DFT results

1. CSi7 (space group Amm2), (100) biaxial strain, ε = +1.2%: MACE-MPA-0 (machine-learned potential) cell volume per atom 18.0 Å3/atom
2. ZrMoH (space group Amm2): PET-OMat-S (machine-learned potential) cell volume per atom 13.5 Å3/atom
3. Sc2CH2 (space group I-4m2): vdW-DF-cx cell volume per atom 16.8 Å3/atom
4. YRbOS (space group Pmm2): GGA-PBEsol cell volume per atom 27.6 Å3/atom
5. GaAl5P6 (space group Cm), -1.6% uniaxial strain along [010]: GGA-PBEsol cell volume per atom 20.3 Å3/atom
6. B1 PbSe: r²SCAN cell volume per atom 29.5 Å3/atom [expt.: volume = 28.71 Å³/atom (diffraction)]
7. PtPdS2 (space group R3m): rev-vdW-DF2 cell volume per atom 17.6 Å3/atom
8. high quartz (SiO2): PBE+D3(BJ) cell volume per atom 13.8 Å3/atom [expt.: volume = 13.23 Å³/atom (diffraction)]
9. ordered NbS1.25Se0.75 (space group P3m1): GFN1-xTB (tight binding) cell volume per atom 16.5 Å3/atom
10. NiCoMo2 (space group Pmmm): GGA-PBEsol cell volume per atom 12.6 Å3/atom
11. ordered CuIn0.5Al0.5O2 (space group P-3m1): r2SCAN+D3(BJ) cell volume per atom 11.6 Å3/atom
12. ordered Ta0.5Nb0.5B (space group Amm2): GGA-PBEsol cell volume per atom 11.1 Å3/atom
13. ZnPdNi3Co3 (space group P4mm), (110) biaxial strain, ε = -1.5%: GGA-PBEsol cell volume per atom 11.1 Å3/atom
14. WZn6O8 (space group Fm-3m), at 8 GPa: GGA-PBE cell volume per atom 10.8 Å3/atom
15. 33R-SiC (space group R3m): PET-MAD-S 1.6 (machine-learned potential) cell volume per atom 10.4 Å3/atom [expt.: SiC (P3m1): volume = 10.35 Å³/atom (diffraction)]
16. CaMn2Sb2 (space group P-3m1), -1.6% biaxial strain in the (0001) plane: PET-OMat-S (machine-learned potential) cell volume per atom 26.0 Å3/atom